{"compound": "Ti₅AlGeSi₈", "space_group": "I4₁/a, tetragonal", "method": "r2SCAN meta-GGA", "volume [Å³ per atom]": 14.5}
{"compound": "Na₂Li₂Sr₂CaSi₂N₆", "space_group": "Cm, monoclinic", "method": "r2SCAN meta-GGA", "volume [Å³ per atom]": 13.6}
{"compound": "Ho8Mg5Ni6", "space_group": "P4/mbm", "method": "r2SCAN meta-GGA", "volume [Å³ per atom]": 22.0}
{"compound": "LiZnAlAs₂", "space_group": "P4̄m2, tetragonal", "method": "HSE06 hybrid DFT", "volume [Å³ per atom]": 19.4}
{"compound": "Na₃AlTe₃", "space_group": "Cmc2₁, orthorhombic", "experiment": "Na3AlTe3 (P21/c): volume = 31.50 Å³/atom (diffraction)", "method": "r2SCAN+rVV10", "volume [Å³ per atom]": 32.3}
{"compound": "Li₃Al₅Te₈", "space_group": "P1, triclinic", "method": "r2SCAN+rVV10", "volume [Å³ per atom]": 29.6}
{"compound": "Sr₂LuGaSe₅", "space_group": "Cmc2₁, orthorhombic", "method": "r2SCAN meta-GGA", "volume [Å³ per atom]": 26.8}
{"compound": "Mg₂₄Zn₇RuO₃₂", "space_group": "Pm3̄m, cubic", "method": "r2SCAN meta-GGA", "volume [Å³ per atom]": 9.4}
{"compound": "NaTi₃C₂O₂", "space_group": "R3̄m, rhombohedral", "method": "r2SCAN meta-GGA", "volume [Å³ per atom]": 10.3}
{"compound": "(NH₄)₃NaSn₄F₁₂", "space_group": "P1, triclinic", "method": "r2SCAN meta-GGA", "volume [Å³ per atom]": 12.5}
{"compound": "LiBaCuSiTe₄", "space_group": "I4̄, tetragonal", "method": "HSEsol", "volume [Å³ per atom]": 29.9}
{"compound": "Ta₃Co₄Zn", "space_group": "R3̄m, rhombohedral", "method": "r2SCAN meta-GGA", "volume [Å³ per atom]": 13.7}
{"compound": "YZn₈Co₁₅S₃₂", "space_group": "R3̄m, rhombohedral", "method": "r2SCAN meta-GGA", "volume [Å³ per atom]": 16.1}
{"compound": "K₅Pb₃CuI₁₂", "space_group": "Pm, monoclinic", "method": "HSEsol", "volume [Å³ per atom]": 48.4}
{"compound": "Bi₃Ga₅O₁₂", "space_group": "C2/c, monoclinic", "method": "r2SCAN+rVV10", "volume [Å³ per atom]": 12.6}
{"compound": "KSi₃P₃", "space_group": "Pbam, orthorhombic", "method": "r2SCAN+rVV10", "volume [Å³ per atom]": 23.1}